Calculations on substitutional Ni on the Au site (NiAu) (site 2 of 2) in Sn$_{2}$Ag$_{3}$Au$_{3}$ (Amm2, no. 38) (1/12 substitution) with PBE yield a lattice constant a of 4.832 Å, a lattice constant b of 6.120 Å, a lattice constant c of 10.44 Å, a mean distance from the doped site to its 12 nearest neighbours of 2.953 Å and a change in volume per atom of -1.222 %. With rev-vdW-DF2, we obtain for substitutional Sb on the Te site (SbTe) (site 3 of 3) in MoWSeTe$_{3}$ (P3m1, no. 156) (1/12 substitution) a substitution energy of 1.14 eV. With MACE-MPA-0 (machine-learned potential), we obtain for SnCuAs$_{2}$ (I$\bar{4}$2d, no. 122) (remark: without LO-TO splitting) a highest zone-center phonon frequency of 228 cm-1. Calculations on a freestanding sheet of Bi$_{2}$Te$_{3}$ (R$\bar{3}$m, no. 166) (3-layer-thick film) with vdW-DF-C09 yield a calculated band gap of 0.50 eV. In experiments on Bi2Te3 (rhombohedral tetradymite, R-3m), the band gap is 0.14 eV (film, 10 layers, 300 K, ARPES). With PBE, we obtain for PbSbAsO$_{6}$ (P312, no. 149) a longitudinal speed of sound in a polycrystal of 5.066 km/s, a transverse speed of sound in a polycrystal of 2.707 km/s and an elastic Debye temperature of 371.4 K. With PET-OMAD-S (machine-learned potential), we obtain for the (10$\bar{1}$0) face of TiN (P6$_{3}$/mmc, no. 194) (7.6 Å thick) a surface energy of 2.37 J/m2. With vdW-DF-cx, we obtain for Ag$_{3}$CuBr$_{4}$ (P$\bar{4}$3m, no. 215) a hole mass (harmonic mean over directions) of 0.681 m_e, a highest zone-centre vibration of the computed cell of 162.2 cm⁻¹ and an energy of mixing from AgBr and CuBr in the F-43m structure of 1.867 meV/atom. With LDA, we obtain for Fe$_{2}$SSe (P4mm, no. 99) (remark: doubtful: it includes the strain energy of another functional's geometry) a formation energy of -0.46 eV/atom. Calculations on the (010) surface of InGaAsP (Pmc21) (14.3 Å film) with PW91 (remark: doubtful: it includes the strain energy of another functional's geometry) yield a surface energy of 0.48 J/m2. Calculations on the (11$\bar{2}$0) face of wurtzite AlAs (4.0 Å thick) with PBEsol yield a mean distance to the nearest neighbour of 2.402 Å, a distance between the film's outermost nuclei of 2.449 Å and a shortest distance between two atoms of 2.402 Å. Calculations on the (001) face of Zr$_{2}$ScC$_{3}$ (I4/mmm, no. 139) (20.8 Å thick) with LDA yield a mean distance to the nearest neighbour of 2.279 Å, a distance between the film's outermost nuclei of 18.40 Å and a shortest distance between two atoms of 2.217 Å. With PBE, we obtain for HfGeSi$_{4}$N$_{8}$ (Pm, no. 6) a volume of 12.0 Å³/atom. Calculations on a neutral Ga vacancy (VGa) (site 3 of 3) in Al$_{2}$Ga$_{3}$In$_{3}$N$_{8}$ (P3m1, no. 156) (simulation box of 48 atoms) with LDA (remark: doubtful: the moment doesn't fit the electron count, so bands are partly filled on this k-mesh) yield a net spin moment of the cell of 2.775 μB and a largest spin moment on one atom of 0.710 μB. Calculations on SiGe$_{3}$O$_{8}$ (P2, no. 3) with PBEsol (remark: doubtful) yield a hole mass (harmonic mean over directions) of 0.959 m_e. Calculations on a freestanding sheet of MoW$_{2}$S$_{4}$Se$_{2}$ (Cm, no. 8) (2-layer-thick film) with rVV10 (remark: doubtful) yield an ionization energy of 5.66 eV. Calculations on the (110) face of B2 CoTi (4.2 Å thick) with vdW-DF yield a net magnetic moment of 0.00 μB/atom.